When tetragonal K₂Na₂PoTe (space group P4mm, #99) (1 + 1 superlattice) is calculated with DFT-PBEsol, the volume is 35.3 Å³/atom.

We ran DFT-r2SCAN on monoclinic CoPdGe₂ (space group P2₁/c, #14) (2 + 2 superlattice) and found that its volume is 14.4 Å³/atom.

When hexagonal MgB₂ is calculated with DFT-PBEsol, the volume is 9.5 Å³/atom. When it is measured, the volume is 9.68 Å³/atom (diffraction).

When orthorhombic Fe₂CoNi₂Ir₇ (space group Cmm2, #35) (2 + 2 superlattice) is calculated with DFT-r2SCAN (remark: doubtful), the volume is 13.1 Å³/atom.

When AlB2-type TiB₂ (space group P6/mmm, #191) is calculated with DFT-PBEsol, the volume is 8.4 Å³/atom. In experiments on it, the volume is 8.59 Å³/atom (diffraction).

We ran DFT-r2SCAN on cubic ordered CaMg₀.₇₅Cd₀.₂₅ (space group Im3̄m, #229) and found that its volume is 30.3 Å³/atom.

When monoclinic Ti₂Pd₂SiGe (space group P2₁/m, #11) (2 + 2 superlattice) is calculated with PET-OMat-S (machine-learned potential), the volume is 15.4 Å³/atom.

We ran PET-OMat-S+D3(BJ) (machine-learned potential) on PbFCl-type NdSF and found that its volume is 17.7 Å³/atom. When it is measured, the volume is 17.76 Å³/atom (diffraction).

When BaPt2CuAgAu (space group Pma2) (2 + 2 superlattice) is calculated with DFT-HSE06, the volume is 20.1 Å³/atom.

When monoclinic HfLi₂AgAuHg (space group Pc, #7) (2 + 2 superlattice) is calculated with PET-MAD-S 1.6 (machine-learned potential), the volume is 17.9 Å³/atom.

We ran SOGGA on tetragonal TaNbRu₂Co₂Al₂ (space group P4̄m2, #115) (1 + 1 superlattice) and found that its volume is 13.6 Å³/atom.

We ran PET-OMat-S (machine-learned potential) on tetragonal BaSrAu₃Al₄As (space group P4̄m2, #115) (2 + 2 superlattice) and found that its volume is 22.4 Å³/atom.